Calculated properties

Calculations on tetragonal calcium wolframate (-3% uniaxial deformation along [001]) with DFT-HSE06 yield a cell volume per atom of 13.0 Å^3/atom. Experimentally, unstrained CaWO4 (I41/a) has a volume of 13.03 Å³/atom (diffraction).
Calculations on IrNiW2 (Pmm2, no. 25) with optB86b-vdW yield a formation energy of -0.13 eV/atom.
With DFT-HSE06, we obtain for IrCu2Al4 (Cmmm) an electronic DOS in a window of about ±0.2 eV centered on the Fermi energy of 0.200 states/eV per atom.
With PBEsol+DMFT, we obtain for CaF10SrTi2 (C2, no. 5) a largest lasting magnetic moment of any d shell in the paramagnetic regime of 0.983 Bohr magnetons and a largest instantaneous d-electron local moment of 1.214 Bohr magnetons.
With OFR2, we obtain for L10 CoPt (P4/mmm) an electronic DOS in a window of about ±0.4 eV centered on the Fermi energy of 1.018 states/eV per atom, a spin polarisation near the Fermi level of -56.17 % and a largest atomic spin magnetic moment of 1.919 Bohr magnetons. Measurements on CoPt (P4/mmm) find an ordered moment of 1.7 μB (for Co, on a powder).
With vdW-DF3-opt2, we obtain for AsFLaPt (P4/nmm, no. 129) (remark: doubtful: it includes the strain energy of another functional's geometry) a formation energy of -2.00 eV/atom.
With MACE-MPA-0 (machine-learned potential), we obtain for Cd3Mg2S4Te (R3m, no. 160) (at the lattice parameters of Mg2Zn3S4Te) (remark: without LO-TO splitting) an ω_max(Γ) of 431 cm-1.
Calculations on MgAg2Sn (P4/mmm) with DFT-r2SCAN yield a resistivity ρ at 300 K of 7.4 μΩ·cm.
Calculations on H2I2OSSn2 (Cm, no. 8) with DFT-HSE06 yield a calculated energy band gap of 2.37 eV.
Calculations on TiWPt6 (P-6m2) with DFT-r2SCAN yield a formation energy of -0.58 eV/atom.
Calculations on NaPRb2 (P63/mmc, no. 194) ((0001)-plane biaxial strain: -1.5%) with DFT-r2SCAN (remark: without LO-TO splitting) yield an ω_max(Γ) of 183 cm-1.
Calculations on CoIn2 (P4/mmm, no. 123) with r2SCAN+rVV10 yield an electronic DOS in a window of about ±0.2 eV centered on the Fermi energy of 0.630 states/eV per atom and a ⟨v_F⟩ of 5.134 10⁵ m/s.
Calculations on W3SSe5 (P3m1) with r2SCAN+rVV10 (remark: without LO-TO splitting) yield an ω_max(Γ) of 364 cm-1.
With DFT-PBEsol, we obtain for CdHfN2 (P3m1, no. 156) an effective mass of electrons of 0.21 m_0.
With DFT-HSE06, we obtain for HgMgSe2 (Pmc21) (+3.6% biaxial strain in the (001) plane, other dimensions held) a lowest Γ-point phonon frequency excluding acoustic modes (imaginary reported as negative) of 25.79 cm-1.
With LDA+SOC, we obtain for Cu2InGaS4 (I-4) a calculated energy band gap of 0.33 eV.